Simulation summary

According to LDA, orthorhombic Cu2GeTe3(1 0 1) (Imm2) has a surface energy γ of 0.42 J/m^2.
At the r²SCAN level, tetragonal Sc3MgCd4 (I4/mmm) shows a calculated density of 5.92 g/cm3, an E_hull (compound itself excluded from the hull) of -1 meV per atom, a cohesive energy of 2.56 eV atom⁻¹ and an electronic density of states at the Fermi level N(EF) of 0.43 per eV per atom.
According to r²SCAN, monoclinic BaSr15Nb8O24N8 (Cm) has a mean atomic volume of 14.9 Å3/atom.
According to HSE06, rhombohedral AlSiTe (R-3m) has a calculated band gap Eg of 1.49 eV.
According to r²SCAN, Al2HfO5 (Cmcm) has an equilibrium crystal shape (ECS) elongation of 1.07, a Wulff shape flatness of 1.16, a fraction of the Wulff shape covered by the predominant {hkl} family of 65 %, an average surface energy of the equilibrium crystal shape of 1.16 J/m^2, a nanoparticle formation energy (size 5 nm) of -3.283 eV atom⁻¹ and a Wulff shape sphericity Ψ of 0.845.
According to optB86b-vdW, 2H β-GaSe has an energy barrier for interlayer sliding of 1.34 meV Å⁻² and an energy barrier for interlayer sliding at the more resistant gap if two exist of 1.34 meV Å⁻².
At the HSE06 level, monoclinic LiYO2 shows a calculated direct gap Eg^dir of 5.80 eV.
At the HSE06 level, monoclinic AgAuTeS3 (P21/m) shows a calculated band gap Eg of 0.48 eV.
According to r²SCAN, Ti2F (R-3m) (remark: the magnetic order is undecided) has a net spin moment of 0.00 μB/atom.
According to r²SCAN, trigonal K2TeO3(2-1-12) (P-3) has a surface energy γ of 0.30 J/m^2.
At the r2SCAN+rVV10 level, orthorhombic BiGaSe3 (Ama2) shows a calculated density of 5.90 g/cm3, an E_hull (compound itself excluded from the hull) of 35 meV per atom and a cohesive energy of 3.25 eV atom⁻¹.
According to r²SCAN, tetragonal NaTbO2 (I41/amd) (remark: 4f moments left out) has a net spin moment of 0.00 μB/atom.
At the r2SCAN+rVV10 level, monoclinic Cu5(NH3)4(CN)6 (P21/c) shows a calculated density of 2.62 g/cm3, an E_hull (compound itself excluded from the hull) of 170 meV per atom and a cohesive energy of 4.36 eV atom⁻¹.
According to RPBE, tetragonal SrSn3Te4(1 1 0) (P4/mmm) has a RPBE ΔE_ads(*H) of 0.94 eV.
At the r²SCAN level, Nb4Au (Fmmm) shows a calculated density of 10.62 g/cm3, a cohesive energy of 5.91 eV atom⁻¹ and an electronic density of states at the Fermi level N(EF) of 0.89 per eV per atom.
At the r²SCAN level, Mn3Ni9Ga3Al (P4/mmm) shows a net spin moment of 0.95 μB/atom.
According to r²SCAN, Al31Ge16AsTe16 (P2) has a ΔEf of -0.24 eV atom⁻¹.
At the r²SCAN level, orthorhombic Ca3Se2S (Immm) shows a net spin moment of 0.00 μB/atom.
According to the study of a defect (r2SCAN+rVV10, against HSE06's band edges), interstitial As in alpha-As4S4 has an E_form (mid-gap Fermi level, growth conditions favoring the defect) of 1.39 eV and an interstitial formation energy at mid-gap (elemental reference) of 1.39 eV.
According to HSE06, triclinic Nb2MoO8 (P1) has a calculated band gap Eg of 3.30 eV.
According to r²SCAN, CoBe3 (P4/mmm) has an average vacancy-set energy of 1.15 eV.
According to r2SCAN+rVV10, orthorhombic Sr2TmNbO6 (Imm2) has a calculated density of 6.27 g/cm3 and an E_hull (compound itself excluded from the hull) of 56 meV per atom.
According to r²SCAN, Ba3Sc(BO3)3 (R-3) has a mean atomic volume of 13.7 Å3/atom. In the lab, Ba3Sc(BO3)3 (P63cm) shows a volume of 13.16 Å³/atom (diffraction).
According to r²SCAN, orthorhombic Mn5Fe(0 1 0) (Cmmm) has an oxygen adsorption energy calculated with the r²SCAN functional of -1.611 eV.